{"compound": "Fe-Ga compound FeGa3", "space_group": "#136", "system": "+0.75% strain applied along the [100] axis", "method": "PBEsol", "calculated E_g (direct) [eV]": 0.628}
{"compound": "BaPbO2", "space_group": "P4/mmm", "method": "HSE06", "bulk modulus K [GPa]": 86}
{"compound": "SrAg2GeS3Se", "space_group": "#4", "method": "PBEsol+D3", "effective mass of electrons [m_e]": 0.22}
{"compound": "MgAgCl3", "space_group": "R-3", "method": "PET-OMAD-S (machine-learned potential)", "shear modulus (VRH average) [GPa]": 7.96, "VRH Young's modulus [GPa]": 22.51, "stiffness matrix element C11 [GPa]": 66.48, "stiffness matrix element C12 [GPa]": 39.75, "stiffness matrix element C13 [GPa]": 34.47, "stiffness matrix element C33 [GPa]": 51.82}
{"compound": "Cs2HfBr5I", "space_group": "#107", "method": "r2SCAN+rVV10", "calculated E_g (direct) [eV]": 3.046}
{"compound": "VWO4 (vanadium tungsten oxide)", "space_group": "#26", "system": "in the unit cell of TiVO4", "method": "PBEsol", "electronic density of states near the Fermi level (within about 0.4 eV) [states/eV per atom]": 0.488, "spin polarisation of the electronic states near the Fermi level [%]": 47.90, "largest atomic spin magnetic moment [μB]": 1.260}
{"compound": "Co-Pt-Ni compound Co2PtNi", "space_group": "#123", "system": "-1.6% (001) biaxial strain", "method": "EAM (force field)", "energy difference ΔE with respect to the unstrained lattice [meV per atom]": 3.087, "average in-plane stress (tensile positive) [GPa]": -2.770}
{"compound": "MgHg2S2Se", "space_group": "#107", "method": "r2SCAN", "mean atomic volume [Å³ per atom]": 21.4}
{"compound": "hexagonal-diamond Ge", "space_group": "P63/mmc", "system": "+1.5% shear strain between [0001] and [1-100]", "method": "GFN1-xTB (tight binding)", "energy difference ΔE with respect to the unstrained lattice [meV per atom]": 0.463, "stress in shear [GPa]": 0.402}
{"compound": "WSe2 (tungsten selenide)", "space_group": "#187", "method": "r2SCAN", "effective mass of electrons [m_e]": 0.57}
{"compound": "Ga4AlPN6", "space_group": "#146", "system": "in the unit cell of Ga4AlBN6", "method": "HSE06", "effective mass of electrons [m_e]": 0.78}
{"compound": "Cs-Bi compound Cs3Bi", "space_group": "#194", "method": "PET-MAD-S 1.6 (machine-learned potential)", "E_f [eV/atom]": -0.50}
{"compound": "Ru-Ag-Ni-Al compound Ru2AgNiAl4", "space_group": "#99", "method": "TM", "mean atomic volume [Å³ per atom]": 13.5}
{"compound": "Ni2O3", "space_group": "Cmcm", "method": "AM05", "electronic density of states near the Fermi level (within about 0.2 eV) [states/eV per atom]": 0.519, "spin polarisation of the electronic states near the Fermi level [%]": -16.51, "largest atomic spin magnetic moment [μB]": 1.345}
{"compound": "altaite (PbTe)", "experimental value": "shear modulus 23.1 GPa, Young's modulus 56 GPa (cubic, 293 K, polycrystal average from single-crystal data), C11 108 GPa (NaCl structure, single crystal, 298 K, ultrasonic), C12 8 GPa (cubic), C44 13.22 GPa (rock salt, 300 K), Poisson's ratio 0.27 (cubic, polycrystal, 293 K)", "method": "MACE-MPA-0 (machine-learned potential)", "shear modulus (VRH average) [GPa]": 20.38, "VRH Young's modulus [GPa]": 51.97, "stiffness matrix element C11 [GPa]": 91.39, "stiffness matrix element C12 [GPa]": 12.10, "stiffness matrix element C44 [GPa]": 12.61, "ν (Hill average)": 0.275}
{"compound": "Pt-Fe-Ni compound PtFe6Ni7", "space_group": "#123", "method": "r2SCAN", "electronic density of states near the Fermi level (within about 0.4 eV) [states/eV per atom]": 0.739, "spin polarisation of the electronic states near the Fermi level [%]": -57.17, "largest atomic spin magnetic moment [μB]": 2.974}
{"compound": "HfWCSi", "space_group": "#160", "method": "LAK", "electronic density of states near the Fermi level (within about 0.2 eV) [states/eV per atom]": 0.232, "average Fermi velocity [10⁵ m/s]": 3.818}
{"compound": "Ru", "system": "+1.6% (0001) biaxial strain", "method": "GW (G₀W₀@PBEsol)", "electronic density of states near the Fermi level (within about 0.2 eV) [states/eV per atom]": 0.770, "average Fermi velocity [10⁵ m/s]": 6.588}
{"compound": "V-Pd-Au compound V2PdAu", "space_group": "#123", "system": "in the unit cell of V2PdCu", "method": "r2SCAN", "mean nearest-neighbour distance [Å]": 2.567, "mean bond length between the Au site and its 12 nearest neighbours [Å]": 2.649}
{"compound": "Li2UF8 (lithium uranium fluoride)", "space_group": "#139", "method": "PBEsol", "harmonic average of the effective mass of holes over crystal directions [m_e]": 2.925}
{"compound": "Ge2SiC", "space_group": "#160", "method": "r2SCAN+SOC", "electronic density of states near the Fermi level (within about 0.2 eV) [states/eV per atom]": 0.128}
{"compound": "Mg-Al compound MgAl", "space_group": "#12", "method": "r2SCAN", "mean bond length between the Al site and its 11 nearest neighbours [Å]": 2.965}
{"compound": "CdMoN2 (cadmium molybdenum nitride)", "space_group": "#186", "method": "r2SCAN", "reflectivity at 589 nm [%]": 37.64, "refractive index at a wavelength of 589 nm": 3.488, "extinction coefficient at 589 nm": 1.494, "refractive index at a wavelength of 193 nm": 2.210, "extinction coefficient at 193 nm": 2.262}
{"compound": "antimonselite (Sb2Se3)", "experimental value": "electron mass 2.2 m_e", "method": "rev-vdW-DF2", "effective mass of electrons [m_e]": 0.42}